Calculated properties

Compound; Space group; Theory; Remark; Result; observed
ScPd7As2; #139; r2SCAN; -; enthalpy of formation -0.6 eV atom⁻¹; -
Y2CSe; P63/mmc; r2SCAN; -; enthalpy of formation -1.4 eV atom⁻¹; -
ordered Ti2In0.5Al0.5C; #187; r2SCAN; -; "Vzz at the In nucleus -23.5 ×10²¹ V/m²; indium electric field gradient (EFG) asymmetry parameter 0.00; modulus of the indium nuclear quadrupole coupling e²Qq/h 439 MHz; highest NQR transition frequency for In 73.2 MHz; Vzz at the Al nucleus -4.65 ×10²¹ V/m²; aluminum electric field gradient (EFG) asymmetry parameter 0.00"; -
MgSi2B12; #62; HSE06; -; computed VBM–CBM gap 2.6 eV; -
rhombohedral Ca3SiO5; R3m; r2SCAN; -; "avg. Bader charge (Ca) 1.59 e; avg. Bader charge (Si) 3.30 e; avg. Bader charge (O) -1.61 e"; -
GaVO3; #194; r2SCAN+U; elastically unstable; "elastic tensor component C11 248 GPa; elastic tensor component C12 255 GPa; elastic tensor component C13 167 GPa; elastic tensor component C33 281 GPa; elastic tensor component C44 100 GPa"; -
Li3Co3FeO8; #12; r2SCAN+U shifted to the HSE06 gap; -; "computed absorption onset energy minus bandgap 0.23 eV; direct optical absorption onset E_onset at 10 μm⁻¹ 3.24 eV; α_direct at λ = 589 nm 0.00 per μm; ideal solar cell efficiency for a 0.5 μm thick absorber with direct absorption only 6.0 %"; -
ErAuAl; #62; r2SCAN; -; "shear modulus 51.1 GPa; modulus of elasticity in tension 132 GPa; Poisson's coefficient ν 0.29; ρ_calc 10.7 g/cm3; bulk modulus 107 GPa; universal anisotropy 0.23"; -
Heusler DyCu2In; -; r2SCAN; -; "minimum copper–indium bond distance d_min 2.85 Å; minimum dysprosium–copper bond distance d_min 2.85 Å"; -
C13H14FNO6; P-1; r2SCAN+rVV10 shifted to the HSE06 gap; -; "n (λ = 589 nm, E at 26° to a) 1.59; principal index of refraction at λ = 589 nm with vibration direction 42° from c 1.78; n (λ = 589 nm, E at 39° to b) 1.81"; -
Sr5Pt2In; #140; r2SCAN; -; "real part of the dielectric function at 633 nm -1.9; imaginary relative permittivity (2nk) at 633 nm 14"; -
Y4Fe4In; #12; r2SCAN; -; elastic tensor component C46 -2.9 GPa; -
Sr2DyMoO6; P21/c; r2SCAN+U shifted to the HSE06 gap; -; "static refractive index n(0) 2.19; high-frequency dielectric constant ε∞ 4.79; n at 589 nm 1.71; Δn (long-wavelength limit) 0.039; optical anisotropy Δn (589 nm) 0.529; direct optical absorption onset E_onset at 1 μm⁻¹ 1.79 eV"; -
Sr2PtCl8; #12; r2SCAN+rVV10; -; "hole mass parallel to the c-axis 1.7 m₀; hole mass along the b-axis 3.3 m₀; hole effective mass along [100] 22 m₀"; -
SrRuO3; #15; r2SCAN; -; "volume dependence of the magnetic moment, ∂ln m/∂ln V 0.18; bulk modulus 109 GPa"; SrRuO3 (Pnma): bulk modulus = 171.7 GPa (polycrystal, 97% dense, ultrasonic pulse-echo)
Cu2In; #227; r2SCAN; -; "CIE 1976 lightness 87; CIE a* 1; CIELAB b* -1; chroma C* 1"; -
KV2O4(IO3)3; Ima2; r2SCAN shifted to the HSE06 gap; -; "static refractive index n(0) 2.16; high-frequency dielectric constant ε∞ 4.67; n at 589 nm 2.29; Δn (long-wavelength limit) 0.301; optical anisotropy Δn (589 nm) 0.422; Abbe value 9.6"; -
ordered BeSe0.5S0.5; #115; r2SCAN shifted to the HSE06 gap; -; "direct optical absorption onset E_onset at 1 μm⁻¹ 5.66 eV; computed absorption onset energy minus bandgap 2.25 eV; direct optical absorption onset E_onset at 10 μm⁻¹ 6.14 eV; α_direct at λ = 589 nm 0.00 per μm; ideal solar cell efficiency for a 0.5 μm thick absorber with direct absorption only 0.0 %"; -
ferroelectric RbH2PO4; #43; r2SCAN; -; "b-axis electron effective mass 0.49 m₀; effective mass of electrons along the crystallographic a axis 0.49 m₀; electron effective mass along [001] 0.54 m₀"; -
Sc2Pt2Ga3Ge; #8; r2SCAN; -; "Vzz at the Ge nucleus 3.06 ×10²¹ V/m²; germanium electric field gradient (EFG) asymmetry parameter 0.98; modulus of the germanium nuclear quadrupole coupling e²Qq/h 14.5 MHz; highest NQR transition frequency for Ge 2.22 MHz"; -
Ca2Pd7GaP3; #119; r2SCAN; -; "volume-normalized absorption cross section of a small nanosphere in water (400–700 nm) 21 μm²/μm³; volume-normalized absorption cross section of a small nanosphere in water (700–1350 nm) 6.5 μm²/μm³"; -
Lu3Ru2Pd; #123; r2SCAN; -; "partial DOS of Lu 5d states at EF per eV and Lu atom 0.34; partial DOS of Lu 4f states at EF per eV and Lu atom 0.003; partial DOS of Ru 4d states at EF per eV and Ru atom 0.28; partial DOS of Pd 4d states at EF per eV and Pd atom 0.061"; -
KMgInBr6; #163; r2SCAN+rVV10; -; "avg. Bader charge (K) 0.86 e; avg. Bader charge (Mg) 1.72 e; avg. Bader charge (In) 1.55 e; avg. Bader charge (Br) -0.69 e"; -
Tl2MnIn2Cl6; C2/m; r2SCAN+U+rVV10; -; "hull distance 68 meV/atom; ρ_calc 4.51 g/cm3; DFT+SOC formation energy -1.135 eV atom⁻¹"; -